Crystal, Space group, Case, Method, Result, measured
LaRuSi2, Cmcm, compare: structure, PBEsol against the same structure relaxed again, PBEsol energy relative to the lower-energy structure in its trial report 12 meV/atom, -
SeSn₃, Pmm2, (010) surface plane, r2SCAN+rVV10, specific surface energy 0.5 J m-2, -
AlB₃NSnTi₄, P6̄m2, -, DFT (r2SCAN), surface energy weighted by Wulff facet area fractions 0.73 J m-2; area fraction of the dominant facet family in the Wulff shape 79 %; flatness of the equilibrium crystal habit 6.85; elongation ratio of the Wulff shape 1; formation energy of a 5 nm nanoparticle -0.872 eV atom⁻¹, -
Gd₂H₂KS₂, R3̄m, -, DFT (r2SCAN), shear modulus μ 35 GPa; elastic modulus 86 GPa, -
Co4P3S, Pm, -, r2SCAN+rVV10, largest site-resolved magnetic moment 0.83 μ_B; magnetization 0.25 T; spin polarization ratio at the Fermi energy (absolute value) 34 %; E(lowest non-FM order) − E(FM) 28 meV per magnetic atom, -
Sc4CoRu3, I4/mmm, -, DFT (r2SCAN), surface energy γ of the lowest-energy face in its most stable termination 1.21 J m-2; WF of the most easily formed facet in its most stable termination 2.87 eV, -
Bi₂NaSe₄Sr, I4̄m2, -, r2SCAN+rVV10, V/N 28 Å³/atom, -
AgBiP₂S₆, P2₁, -, r2SCAN+rVV10, V/N 22 Å³/atom, "AgBiP2S6 (P-1): volume 21.67 Å³/atom (293 K, diffraction)"
GaO₆Sr₂Ta, I4/m, substitutional La impurity at the Sr site (LaSr), "r2SCAN, against HSE06's band edges", position of the defect's donor level below E_CBM 0.82 eV; energy separation between the deepest defect level and the nearest band edge 0.82 eV, -
Au₂Hg₂O₇, Fd3̄m, -, DFT (r2SCAN), magnetic moment per atom 0.0 μB/atom, -
Sc4GeSe2, Cmcm, -, DFT (r2SCAN), elongation ratio of the Wulff shape 1.04; flatness of the equilibrium crystal habit 1.15; area fraction of the dominant facet family in the Wulff shape 38 %; surface energy weighted by Wulff facet area fractions 0.82 J m-2; formation energy of a 5 nm nanoparticle -1.174 eV atom⁻¹; sphericity of the equilibrium crystal shape 0.90, -
Ba₂CsO₁₂ReW₂, P2/c, -, DFT (r2SCAN), V/N 18 Å³/atom, -
Ta7HgTeSe, P4/nmm, -, r2SCAN+rVV10, mass density 13.59 g/cc; energy relative to competing phases 7 meV/atom; cohesive energy 6.67 eV atom⁻¹; DOS at the Fermi level 0.60 per eV per atom, -
As₂CoFeTaTi, P2₁/m, -, DFT (r2SCAN), E_form -0.5 eV atom⁻¹, -
NiSi₃Zr₃, C2/m, "(113) surface plane, spin-unpolarized", DFT (r2SCAN), workfunction 4.2 eV, -
cubic SrZrO3, Pm-3m, -, DFT (r2SCAN), compression modulus 166 GPa, "SrZrO3 (Pnma): bulk modulus 157 GPa (powder, quoted from McKnight et al. and Knight and Bull)"